Calculated properties

Task: estimate the LDA result for Au substituting for Cu in Li2CuRhO4 [P2/m] (1 in 4).
Answer: electronic density of states near the Fermi level (within about 0.4 eV) 0.527 states/eV per atom, spin polarization around the Fermi energy -12.73 %, total magnetic moment per cell 1.335 Bohr magnetons and max. atomic spin moment m_s 0.406 Bohr magnetons

Task: estimate the r2SCAN result for S3 Sn1 Zr1(010) surface [Pnma, #62] (film thickness 7.4 Å).
Answer: calculated E_g 1.84 eV
In experiments on bulk S3 Sn1 Zr1 (Pnma), the band gap is 1.16 eV (powder, optical measurement).

Q: What does PET-OMat-S (machine-learned potential) give for the (11-20) surface of Ge5SSe3Te [R3m] (4.0 Å film)?
A: The E_surf is 0.16 J/m^2.

Q: What does PBEsol give for the (10-10) surface of Sc2Rh3Ga [P-3m1] (3.8 Å film)?
A: The E_vac − E_F is 3.99 eV.

Task: estimate the PBEsol result for Ca6GaAl [I4/mmm].
Answer: formation enthalpy -0.17 eV atom⁻¹

Task: estimate the PET-OMat-S+D3(BJ) (machine-learned potential) result for a 2D sheet of Ga1 Hg1 I1 Te1 [P3m1, #156] (1 monolayer).
Answer: cleavage energy E_cl 0.27 J/m^2

Q: What does r2SCAN give for a neutral C vacancy (site 3 of 4) in Hf6NbC4N3 [Cm] (42-atom cell)?
A: The average outward displacement of the defect's nearest neighbors is 0.096 Å and the maximum host-atom displacement is 0.100 Å.

Q: What does EAM (force field) give for Zr2AuAg [I4/mmm] (remark: without LO-TO splitting)?
A: The top zone-centre optical mode is 182 cm⁻¹.

Task: estimate the HSE06 result for a neutral Mo vacancy (site 2 of 5) in WMo11 [Immm] (24-atom cell).
Answer: electronic density of states near the Fermi level (within about 0.4 eV) 0.517 states/eV per atom

Task: estimate the r2SCAN+SOC result for a neutral vacant Sr site (Va_Sr) in Ir4 Sn4 Sr3 [I-42m, #121] (33-site supercell, all Δμ = 0 relative to the elemental phases) (remark: doubtful: it includes the strain energy of another functional's geometry).
Answer: ΔE_f 2.46 eV

Task: estimate the PBEsol result for Cd substituting for Tl (site 1 of 2) in Tl6SI4 [P4/mnc] (1 in 24).
Answer: substitution energy E_sub 1.09 eV

Q: What does vdW-DF3-opt2 give for a Mg-for-In substitution (Mg_In) (next to 2 As and 2 Sb) in Al3 As4 In3 Sb2 [P2, #3] (sublattice concentration 1/6)?
A: The calculated gap between the highest occupied and lowest unoccupied levels is 0.000 eV.

Task: estimate the HSE06 result for H6 Ir1 K2 Na1(110) surface [Fm-3m, #225] (film thickness 8.5 Å).
Answer: E_surf 0.46 J/m^2

Task: estimate the PBEsol result for the (11-20) surface of CrN [P63/mmc] (5.3 Å film).
Answer: E_surf 2.78 J/m^2

Q: What does PBEsol give for a Cd-for-In substitution (Cd_In) (next to 4 As) in As3 In5 S3 [Pm, #6] (sublattice concentration 1/15) (remark: doubtful)?
A: The total magnetic moment per cell is 0.325 Bohr magnetons and the max. atomic spin moment m_s is 0.064 Bohr magnetons.

Task: estimate the r2SCAN+D3(BJ) result for Cd2 Hg1 O3 [Cc, #9].
Answer: formation enthalpy -0.97 eV atom⁻¹

Q: What does r2SCAN give for Ir4 Ni1 [C2/m, #12]?
A: The electronic density of states near the Fermi level (within about 0.4 eV) is 0.992 states/eV per atom, the spin polarization around the Fermi energy is -12.72 % and the max. atomic spin moment m_s is 0.627 Bohr magnetons.

Q: What does PBEsol give for Au1 Ba1 Ga2 Mg1(100) surface [Imm2, #44] (film thickness 6.7 Å) (remark: doubtful)?
A: The electronic density of states near the Fermi level (within about 0.2 eV) is 0.633 states/eV per atom.

Task: estimate the PBEsol result for a neutral vacant Zn site (Va_Zn) (site 1 of 2) in Al1 Ba1 Zn2 [R3m, #160] (32 atoms/cell).
Answer: electronic density of states near the Fermi level (within about 0.4 eV) 0.658 states/eV per atom

Task: estimate the r2SCAN result for the (100) surface of IrCu3 [P4/nmm] (5.4 Å film).
Answer: E_vac − E_F 4.71 eV

Task: estimate the revTPSS result for a sheet of Sn2PtS5Se [Cm] (1 layer) (remark: doubtful).
Answer: electron affinity 4.69 eV

Q: What does PET-OMAD-S (machine-learned potential) give for neutral Si on the Ge site (Si_Ge) (site 5 of 7) in C1 Ge7 Si4 [Cm, #8] (36-site supercell, all Δμ = 0 relative to the elemental phases)?
A: The ΔE_f is -0.07 eV.

Q: What does PBEsol give for the (100) surface of CaFeNiSi2 [I-4m2] (11.6 Å film)?
A: The electronic density of states near the Fermi level (within about 0.2 eV) is 0.644 states/eV per atom, the spin polarization around the Fermi energy is -3.99 % and the max. atomic spin moment m_s is 1.769 Bohr magnetons.

Q: What does r2SCAN+SOC give for a neutral vacant Ga site (Va_Ga) (site 3 of 8) in As6 Ga8 P1 Sb1 [Pm, #6] (32-site supercell, all Δμ = 0 relative to the elemental phases) (remark: doubtful: it includes the strain energy of another functional's geometry)?
A: The ΔE_f is 3.39 eV.